First-principles data

crystal, space group, case, functional, remark, result, lab value
Au2AsSe, R-3m, -, r2SCAN, -, formation energy from the elements 0.08 eV/atom, -
In6S7, P21/m, "(010) biaxial strain, ε = -2.25%", PBE0, doubtful, calculated lowest direct band-gap energy E_dir 1.229 eV, "unstrained In6S7 (P21/m): band gap 0.64 eV (single crystal, electrical conductivity and Hall coefficient against temperature)"
Mg2GeSiP4, I-4, -, SCAN, doubtful: it includes the strain energy of another functional's geometry, formation energy from the elements -0.46 eV/atom, -
TiWS2Se2, P-3m1, lattice parameters set to NbWS2Se2 values, r2SCAN+D3(BJ), -, average nearest-neighbor distance ⟨dNN⟩ 2.457 angstrom; mean bond length between the Ti site and its 6 nearest neighbours 2.474 angstrom, -
Sc3CoGa3Ge2, P-62m, -, r2SCAN, -, cell parameter a 6.630 angstrom; cell parameter along the c axis 3.937 angstrom; crystallographic density Dx 6.073 g/cm3; average nearest-neighbor distance ⟨dNN⟩ 2.571 angstrom, -
ZrSiS4, I41/a, -, r2SCAN0, -, calculated lowest direct band-gap energy E_dir 2.829 eV, -
W2NbAl5, I4/mmm, -, r2SCAN, -, atomic volume 15.5 Å3/atom, -
U3O8, P-62m, -, SevenNet-0 (machine-learned potential), -, formation energy from the elements -3.26 eV/atom, "U3O8 (α, Amm2): formation enthalpy -3574.8 kJ/mol (298 K)"
CoRh2Se4, C2/m, -, PBEsol, -, atomic volume 16.9 Å3/atom, -
CoCuInSb, P2/m, "under uniaxial strain of +1.6% in the [010] direction, other dimensions fixed", PBEsol, -, calculated band-gap energy 0.00 eV, -
Ba2RuZnN, P4/mmm, -, SevenNet-0 (machine-learned potential), -, formation energy from the elements -0.25 eV/atom, -
CrGeF4, C2/c, at 3 GPa, PBEsol, doubtful: two programs disagree under PBEsol, max. atomic spin moment ms 3.191 μB, -
ZnY2GeN4, I-42m, -, PBEsol, -, formation energy from the elements -0.81 eV/atom, -
SrCaTi2O6, P4/mmm, -, r2SCAN, -, formation energy from the elements -3.46 eV/atom, -
Nb2MoAl, P4/mmm, -, PET-MAD-S 1.6 (machine-learned potential), -, relative energy vs. Fm-3m ordering -20.09 meV atom⁻¹, -
ScSbS, P4/nmm, -, r2SCAN, -, crystallographic density Dx 5.045 g/cm3; average nearest-neighbor distance ⟨dNN⟩ 2.641 angstrom; cell parameter a 3.992 angstrom; cell parameter along the c axis 8.210 angstrom; mean bond length between the Sb site and its 4 nearest neighbours 2.823 angstrom, -
Ta4Pd3Pt, Fmm2, -, EAM (force field), doubtful: it relaxed to a cell whose proportions differ from the given one's by over 8%, minimum optical phonon frequency ω_min at the Γ point (imaginary modes negative) -64.46 cm⁻¹, -
Mn2CoGe, P4/mmm, -, rVV10, -, "N(E) within ~0.2 eV of EF 0.783 states/eV per atom; average electron speed at the Fermi level 2.154 10⁵ m/s; spin polarization near the Fermi level -33.51 %; max. atomic spin moment ms 2.237 μB; magnetocrystalline anisotropy energy E_MCA (positive favors an easy axis) 0.072 meV atom⁻¹; volumetric magnetocrystalline anisotropy Kmc (positive for easy axis, negative for easy plane) 0.938 MJ/m³", -
K2ZrTaS6, Fm-3m, -, LDA, -, atomic volume 23.0 Å3/atom, -
TaP, I41md, [110] axis strained uniaxially by +0.8%, PBEsol, -, E(ε) − E(0) 1.322 meV atom⁻¹; uniaxial stress (tension positive) 3.413 GPa, -
rhombohedral BiAlO3, R3c, -2.4% uniaxial strain along [11-20], HSE06, -, me* 0.34 m_0, -
Co2TiSi2, I4/mmm, on the lattice of Co2HfSi2, r2SCAN+rVV10, -, N(E) within ~0.2 eV of EF 0.527 states/eV per atom, -
Ag2BiTlSe4, C2/m, -, PBEsol+D3(BJ), -, N(E) within ~0.2 eV of EF 0.399 states/eV per atom, -
LaNaSeSO8, P3m1, -, TM, doubtful, hole effective mass mh* harmonically averaged over directions 2.533 m_0, -